Calculated properties

AlPd$_{2}$Si (space group P2$_{1}$/c, #14)
functional: PET-MAD-S 1.6 (machine-learned potential)
isotropic shear modulus μ (Hill approximation): 60.88 GPa
Young's modulus (Voigt–Reuss–Hill average): 159.4 GPa
Poisson's ratio (Hill): 0.309
polycrystalline P-wave velocity: 5.465 km s⁻¹
v$_{t}$ (polycrystal): 2.874 km s⁻¹
θ$_{D}$ from elastic constants: 387.2 K

CoF$_{4}$Rb$_{2}$ (space group I4/mmm, #139), magnetic ordering: ferromagnetic
functional: hybrid DFT (HSE06)
maximum local spin moment: 2.777 Bohr magnetons

OsRhPtNi (space group Pmmm), +3.6% biaxial strain in the (010) plane, other dimensions held
functional: DFT-PBEsol
calculated band gap: 0.00 eV

CaIrPtSn$_{4}$Sr (space group Amm2, #38), ε$_{biax}$ = +1% in the (001) plane
functional: HISS
calculated band gap: 0.00 eV

Ca3CuN2O (space group P4/mmm), +1% uniaxial strain along [001]
functional: HSE12s
D(E) averaged from about 0.2 eV below to about 0.2 eV above E$_{F}$: 0.441 states/eV per atom
E$_{strain}$: 0.972 meV/atom
uniaxial normal stress (compression negative): 2.061 GPa

Ce$_{2}$Pt$_{4}$Sn$_{3}$Zn (space group P$\bar{4}$m2, #115), ε$_{biax}$ = -0.75% in the (110) plane
functional: PET-OMat-S (machine-learned potential)
cell volume per atom: 22.1 Å^3/atom

Br$_{2}$Cl$_{4}$KMoRb (space group C2, #5), -2.4% strain applied along the [001] axis
functional: DFT-PBEsol
cell volume per atom: 27.7 Å^3/atom

SeSn$_{2}$Te (space group Cm, #8), +1% strain applied along the [100] axis
functional: LDA (VWN)
calculated lowest direct bandgap: 0.650 eV

V8Pt (space group I4/mmm)
functional: r2SCAN+rVV10
heat of formation: -0.23 eV atom⁻¹

CaO$_{8}$P$_{2}$Pb (space group C2/c, #15)
functional: MACE-MPA-0+D3(BJ) (machine-learned potential)
remark: without LO-TO splitting
highest phonon wavenumber at q = 0 (without LO–TO splitting): 1099 cm^-1

bismuth selenobromide (space group P6$_{3}$mc, #186)
functional: PET-OMAD-S+D3(BJ) (machine-learned potential)
elastic modulus C$_{44}$: 15.84 GPa
Poisson's ratio (Hill): 0.290

Ag$_{5}$S$_{4}$Sb (space group C2/m, #12)
functional: MACE-MPA-0 (machine-learned potential)
cell volume per atom: 20.6 Å^3/atom
expt.: Ag5S4Sb (Cmc21): volume 20.80 Å³/atom (diffraction)

L12 FePd$_{3}$ (space group Pm$\bar{3}$m, #221), -0.8% strain applied along the [110] axis
functional: HISS
remark: doubtful: the run may have ended in a false, metastable or unconverged electronic or spin state
D(E) averaged from about 0.2 eV below to about 0.2 eV above E$_{F}$: 0.309 states/eV per atom
spin polarization ratio near the Fermi energy: -54.38 %
maximum local spin moment: 3.928 Bohr magnetons
E$_{strain}$: 0.401 meV/atom
expt.: unstrained FePd3 (Pm-3m): ordered moment 3 μB (for Fe, atomically ordered, neutron diffraction)

La2Pt8NiPd (space group P6/mmm), -1% biaxial strain in the (10-10) plane
functional: DFT (r2SCAN)
unit-cell parameter c: 17.13 Å
density: 15.42 g/cm3
mean nearest-neighbour distance: 2.695 Å
minimum distance from Pd to its nearest neighbors: 2.687 Å
maximum first-shell bond length around palladium: 2.698 Å
out-of-plane strain normal to (10$\bar{1}$0): 1.002 %

Zn3SSeTe (space group Imm2), -3% uniaxial strain along [010]
functional: DFT (r2SCAN)
E$_{strain}$: 5.695 meV/atom
uniaxial normal stress (compression negative): -2.600 GPa

HfS$_{8}$SnV$_{2}$ (space group P2/m, #10)
functional: r2SCAN+D3(BJ)
total magnetic moment per atom: 0.17 μB/atom

SnGe3O8 (space group C2/m), -2% uniaxial strain along [100]
functional: DFT (r2SCAN)
electron effective mass: 0.24 m₀

MnNi$_{2}$PtW$_{2}$ (space group P4mm, #99)
functional: WC
remark: not the ground state; doubtful: it includes the strain energy of another functional's geometry
heat of formation: 0.00 eV atom⁻¹

B$_{2}$Co$_{3}$Zn$_{2}$ (space group Cmmm, #65), NM calculation
functional: HISS
total energy with respect to the ferromagnetically initialised solution: 907.6 meV per Co atom

manganese disilicide (space group P4/mmm, #123)
functional: DFT-PBEsol
elastic modulus C$_{13}$: 110.8 GPa
elastic modulus C$_{33}$: 373.8 GPa
elastic modulus C$_{44}$: 110.7 GPa
Poisson's ratio (Hill): 0.258
polycrystalline P-wave velocity: 8.123 km s⁻¹
v$_{t}$ (polycrystal): 4.641 km s⁻¹

Mo$_{2}$S$_{6}$Ti (space group Cm, #8), ε$_{biax}$ = -1% in the (100) plane
functional: r2SCAN+D3(BJ)
cell volume per atom: 17.9 Å^3/atom

Bi$_{4}$Cd$_{3}$Cu$_{4}$Pb (space group P$\bar{4}$3m, #215)
functional: hybrid DFT (HSE06)
remark: doubtful: it includes the strain energy of another functional's geometry
heat of formation: 0.04 eV atom⁻¹

Cu$_{5}$GaZn$_{2}$ (space group I4/mmm, #139), +3.6% strain applied along the [110] axis
functional: MACE-MPA-0 (machine-learned potential)
E$_{strain}$: 2.823 meV/atom
uniaxial normal stress (compression negative): 1.658 GPa

C$_{3}$Ge$_{5}$Si$_{7}$Zr (space group R3m, #160)
functional: hybrid DFT (HSE06)
D(E) averaged from about 0.4 eV below to about 0.4 eV above E$_{F}$: 0.114 states/eV per atom